Computed values

Measurements on unstrained PdTiGe (P-62m) find a volume of 15.52 Å³/atom (293 K, diffraction). According to vdW-DF3-opt2, PdTiGe [#189] (uniaxially strained by +2.4% along [0001]) has an atomic volume of 15.6 A^3/atom.

At the r²SCAN level, Cd2ZnSe2Te [P3m1] shows an orientationally averaged effective hole mass (harmonic average) of 0.236 m_e and a median energy of optical transitions of 5.129 eV.

At the GW (G0W0@r²SCAN) level, C4H10F4GeS2 [P21/c] shows a calculated lowest direct bandgap of 7.784 eV.

At the MACE-MPA-0 (machine-learned potential) level, RuCu3Al4 [Cmmm] (remark: without LO-TO splitting) shows a highest Γ-point phonon frequency of 354 cm-1.

At the RS-DDH level, C6H4F4Br2P2 [#2] shows a calculated Eg of 5.03 eV.

At the HISS level, AlCuNi [#74] shows an electronic density of states near the Fermi level (within about 0.2 eV) of 0.358 states/eV per atom.

According to r²SCAN, Zn2CdSTe2 [#21] (ε_biax = -2% in the (001) plane) has a strain energy of 5.650 meV atom⁻¹ and an average in-plane stress (σxx + σyy)/2 (tensile > 0) of -1.878 GPa.

According to GGA-PBEsol, Ni8N [#225] (ferromagnetic (111) planes stacked antiferromagnetically) has an atomic volume of 10.0 A^3/atom.